AuIn (P4/mmm), (110) surface, 10.7 Å film; PBE+rVV10L (remark: doubtful: it includes the strain energy of another functional's geometry); surface energy: 0.6 J/m2
Ca3BN3 (P4/mmm), (110) surface, 5.0 Å film; DFT-PBEsol; mean distance to the nearest neighbour: 1.869 Å; distance between the film's outermost nuclei: 2.468 Å; shortest distance between two atoms: 1.360 Å
BN (P-6m2), neutral oxygen interstitial, 36-atom host supercell; HSE06@PBE; calculated widest gap near the Fermi level: 4.704 eV; calculated gap between filled and empty levels: 4.704 eV; vs experiment: undoped BN (P-6m2): optical gap = 6.04 eV (deep-UV cryogenic micro-photoluminescence of the exciton)
ordered Hf0.5Zr0.5O2 (Pmmn); MACE-MPA-0 (machine-learned potential); volume: 12 Å³/atom
θ-Al2O3, zirconium atom occupying an aluminum lattice site (4-fold site), 1/12 substitution; DFT-PBE; substitution energy: 2.3 eV
GaAl5As6 (Pmm2), tin atom occupying an arsenic lattice site (site 2 of 4), 1/12 substitution; DFT-PBEsol; lattice constant a: 4.014 Å; lattice constant b: 12.10 Å; lattice constant c: 5.799 Å; mean distance from the doped site to its 4 nearest neighbours: 2.607 Å; change in volume per atom: 2.167 %
InGa2Sb3(100) surface (I-4m2), 4.4 Å thick film; PBEsol+D3(BJ); calculated smallest direct gap: 0.834 eV
ordered Sc0.5In0.5N(110) surface (P4/mmm), 9.2 Å thick film; DFT-PBE; surface energy: 0.9 J/m2
MgHg2Te3 (I-4m2); PBE+D3; calculated smallest direct gap: 0.385 eV
SbTe2I (Pmma), neutral antimony monovacancy, 32-atom host supercell; r2SCAN+D3(BJ); density of states within about 0.4 eV of the Fermi level: 0.407 states/eV per atom
SnCuO2 (P4mm), 2D slab, layer number N = 1; PBE+D3(BJ); cleavage energy: 0.4 J/m2
ordered CdS0.5Se0.5(11-20) surface (P3m1), 6.3 Å thick film; HSE06@PBE; calculated band gap: 2.7 eV
ordered Mo0.5W0.5S2 (P-6m2), phosphorus atom occupying a sulfur lattice site (next to 3 Mo), -1% biaxial strain in the (0001) plane, 1/16 doping; DFT (LDA); calculated widest gap near the Fermi level: 0.641 eV; calculated gap between filled and empty levels: 0.000 eV; vs experiment: undoped Mo0.5W0.5S2 (alloy, P63/mmc): band gap = 1.4 eV (photoluminescence at ambient conditions)
Ti2MoAl(110) surface (Fm-3m), 4.4 Å thick film; DFT-PBE (remark: doubtful: it includes the strain energy of another functional's geometry); surface energy: 2.1 J/m2
6H-SiC (P63mc), As substituting for C (site 2 of 3), 16.7% As; DFT-PBEsol; mean distance from the doped site to its 4 nearest neighbours: 2.889 Å; change in volume per atom: 18.04 %
MgZn5O6(10-10) surface (P31m), 9.7 Å thick film; DFT-PBEsol; surface energy: 1.1 J/m2
t-HfO2, neutral oxygen monovacancy, supercell of 24 atoms, under oxygen-rich conditions; DFT-PBEsol; formation energy: 6.4 eV
Ga2NAs (R3m), neutral Cu interstitial, 28-atom cell, from the pure elements; DFT-PBE; formation energy: 1.2 eV
Na3OBr (Pm-3m), sulfur atom occupying a bromine lattice site, dopant: S, 25%; DFT-PBE; lattice constant a: 4.585 Å; mean distance from the doped site to its 12 nearest neighbours: 3.164 Å; change in volume per atom: -1.647 %
InAl2P2As (Imm2); DFT-PBEsol; lattice constant a: 3.997 Å; lattice constant b: 12.04 Å; lattice constant c: 5.668 Å
Sb2Te3 (R-3m), sheet, 3 layers; PBE+D3(BJ); mean distance to the nearest neighbour: 3.030 Å; height between the outermost atoms: 27.41 Å; mean spacing of the layers: 10.02 Å
ordered Mg0.75Zn0.25O (Pm-3m), neutral magnesium monovacancy, 32 atoms per supercell, pure elements as reference; DFT-PBE (remark: doubtful: it includes the strain energy of another functional's geometry); formation energy: 7.7 eV
Mn3Sn(0001) surface (P6_3/mmc), 6.4 Å thick film; DFT-PBEsol; surface energy: 1.9 J/m2
ordered BiBr1.5I1.5 (Cm), 2D slab, 2-layer slab; DFT-PBE; hole mass (harmonic mean over directions): 1.700 m_e
Si3GeSn2 (P3m1), neutral germanium monovacancy, 24-atom host supercell; vdW-DF-cx (remark: doubtful); density of states within about 0.4 eV of the Fermi level: 0.258 states/eV per atom
Ti2Co3Al3 (P-4m2), neutral titanium monovacancy (next to 8 Al and 4 Co), 32 atoms per supercell, pure elements as reference; DFT-PBEsol (remark: doubtful: it includes the strain energy of another functional's geometry); formation energy: 1.4 eV
rutile SnO2(001) surface, 9.7 Å thick film; revPBE+D3(BJ); ionization energy: 6.6 eV; vs experiment: SnO2 (P42/mnm): ionisation energy = 7.9 eV
Pb3S2Se (P-3m1), neutral lead monovacancy (next to 3 S and 3 Se), 24-atom host supercell; DFT-PBE; calculated widest gap near the Fermi level: 0.458 eV; calculated gap between filled and empty levels: 0.000 eV
Cd4MnTe5 (I-4), neutral Cd-on-Te antisite (next to 4 Cd), 30-atom cell, from the pure elements; MACE-MPA-0 (machine-learned potential); formation energy: 2.2 eV
Ge3Sn2SiN8 (Pm); PET-MAD-S 1.6 (machine-learned potential); shear modulus (Hill average): 61.14 GPa; Young's modulus (Hill average): 159.7 GPa; highest zone-centre vibration of the computed cell: 917.5 cm⁻¹; energy of mixing from Ge3Si3N8 and Ge3Sn3N8 in the P-6 structure: 55.21 meV/atom
MgAl2 (P-3m1), (10-11) surface, 7.6 Å film; PET-MAD-S 1.6 (machine-learned potential); surface energy: 0.8 J/m2
SrNiO2(001) surface (Cmcm), 7.4 Å thick film; DFT-PBEsol; mean distance to the nearest neighbour: 2.001 Å; distance between the film's outermost nuclei: 5.654 Å; shortest distance between two atoms: 1.807 Å